Calculated properties

compound; symmetry; case; method; remark; result; experimental value
AgC12; P6/mmm; -; DFT-LDA; -; ΔEf 0.2 eV atom⁻¹; -
In2GaP3; P3m1; -; r2SCAN meta-GGA; -; "crystal density 4.546 g/cm3; average nearest-neighbor distance ⟨dNN⟩ 2.455 Å; a 4.068 Å; length of lattice vector c 9.999 Å; ⟨dNN⟩ (P site, 4-fold coordination) 2.495 Å"; -
In2CH2; I-4m2; in the Y2CH2 lattice; r2SCAN meta-GGA; -; min. optical phonon freq. at Γ (imag. as negative) -700.0 cm-1; -
ordered Hf0.5Ti0.5O2; C2/m; -; SevenNet-0 (machine-learned potential); -; ΔEf -3.3 eV atom⁻¹; HfTiO4 (orthorhombic alpha-PbO2 type, disordered, Pbcn): formation enthalpy -2034 kJ/mol (powder, 298 K, oxide-melt solution calorimetry with tabulated oxide enthalpies)
skutterudite cobalt triphosphide; -; biaxially strained by -0.75% in the (111) plane; DFT (PBE); -; V/N 14 Å3/atom; unstrained CoP3 (Im-3): volume 14.33 Å³/atom (diffraction)
NbWReS6; -; isolated sheet, both in-plane lattice constants changed by +2.4%; r2SCAN meta-GGA; doubtful; electron effective mass 1.13 mₑ; -
Ge2Zn3As2O2; I4/mmm; -; SevenNet-0 (machine-learned potential); -; min. optical phonon freq. at Γ (imag. as negative) -321.3 cm-1; -
GaBN2; R3m; -; DFT (PBEsol); without LO-TO splitting; ω_max(Γ) 1067 cm-1; -
InNbO4 (indium niobate); Cmmm; -; PW91; doubtful: it includes the strain energy of another functional's geometry; ΔEf -2.2 eV atom⁻¹; -
delafossite AgInO2; R-3m; -; optB88-vdW; -; B0 112 GPa; -
Ag3In; P-3m1; biaxially strained by +2.4% in the (0001) plane; DFT-LDA; without LO-TO splitting; ω_max(Γ) 193 cm-1; -
InTe (indium monotelluride); P-6m2; -; HSE06@PBE; -; computed lowest direct bandgap 0.729 eV; InTe (I4/mcm): band gap 0.22 eV (polycrystal, optical absorption)
alpha-Al2O3; R-3c; -; GW (G0W0@PBE); -; computed Eg 8.5 eV; band gap 8.8 eV
NaBaCeSbO6; F-43m; uniaxial [111] strain of -1.5%, laterally clamped; DFT (PBEsol); doubtful; mh* (harmonic average over directions) 1.895 mₑ; -
In3Ga4AlAs8; Pm; -; PBE0; doubtful: the step to a band edge, which was taken from another method's bands, may not hold here; computed Eg 1.1 eV; -
Rb4MnNi2O6; C2/m; -; r2SCAN meta-GGA; -; largest atomic spin magnetic moment 3.590 Bohr magnetons; -